- ScGa2AlO6 (C2/m): MACE-MPA-0+D3(BJ) (machine-learned potential) (remark: without LO-TO splitting) highest zone-center phonon 711 cm⁻¹
- Al3B2As5 (Imm2), +3% biaxial strain in the (100) plane: HSE06 lattice constant a 3.670 Å, lattice constant b 19.25 Å, lattice constant c 5.600 Å, density 4.006 g/cm³, mean distance to the nearest neighbour 2.244 Å, shortest distance from As to its first shell of neighbours 2.142 Å
- cubic perovskite cesium germanium bromide: B3LYP highest zone-centre vibration of the computed cell 150.9 cm⁻¹
- SnGeSi4 (I-4m2), -0.75% biaxial strain in the (001) plane: GFN1-xTB (tight binding) volume 24 Å³ per atom
- CdHg2Zn2Te5 (R3m): r²SCAN volume 33 Å³ per atom
- CdGa2GeO6 (P-3m1), on the lattice of CdGa2SnO6: r2SCAN+D3(BJ) mean distance to the nearest neighbour 1.936 Å, mean distance from the Ge site to its 6 nearest neighbours 2.034 Å
- tetragonal KN3 (I4/mcm), -3% uniaxial strain along [100]: PET-OMAD-S (machine-learned potential) volume 16 Å³ per atom; vs observed: unstrained KN3 (I4/mcm): volume = 16.62 Å³/atom (diffraction)
- Ta5Rh (P4/mmm), +2% biaxial strain in the (001) plane: PET-OMat-S (machine-learned potential) volume 18 Å³ per atom
- Mg2Zn6S5Se3 (P3m1): PBEsol volume 21 Å³ per atom
- Ge3Pb2C3 (Fmm2): MACE-MPA-0 (machine-learned potential) bulk modulus 83 GPa
- Ta3WAs4 (C2): r²SCAN density 12.52 g/cm³, mean distance to the nearest neighbour 2.588 Å, lattice constant a 4.847 Å, lattice constant b 11.59 Å, lattice constant c 4.846 Å, β of the conventional cell 90.30 °
- CdAlBiS (R3m): MS-PBEl formation energy -0.3 eV per atom
- La2AuCu (Pm): PET-OMat-S (machine-learned potential) lowest optical phonon at the zone centre (negative if imaginary) 68.94 cm⁻¹
- Zn5Se4Te (I-4m2), +1% biaxial strain in the (100) plane: PET-OMAD-S+D3(BJ) (machine-learned potential) (remark: without LO-TO splitting) highest zone-center phonon 237 cm⁻¹
- Ca2Bi2O7 (P-1): r2SCAN+rVV10 volume 16 Å³ per atom
- Ag2HgSiS2Se2 (Fmm2): DD-RSH-CAM+SOC theoretical smallest direct gap 1.563 eV
- InGaAsSb (P21/m), on the lattice of InGaPSb: TM density of states within about 0.2 eV of the Fermi level 0.369 states/eV per atom
- Cd2Zn2SeTe3 (Cm): r²SCAN (remark: doubtful) static dielectric constant 11
- ZnLi3 (Pm-3m): PBEsol volume 16 Å³ per atom
- Sr4YSc7O16 (Pm), at 4 GPa: PBEsol theoretical smallest direct gap 3.439 eV
- LuFCl2 (C2/c), at 4 GPa: r²SCAN lowest optical phonon at the zone centre (negative if imaginary) 88.85 cm⁻¹, mean electronic relative permittivity 3.441, long-wavelength refractive index (mean over directions) 1.855
- K2CuBr (Cmcm): r²SCAN (remark: without LO-TO splitting) highest zone-center phonon 232 cm⁻¹
- ordered Mg0.5Zn0.5Te (Pmn21): OFR2 theoretical band gap 2.0 eV
- Cs2CaSe2 (Ibam): r²SCAN (remark: without LO-TO splitting) highest zone-center phonon 273 cm⁻¹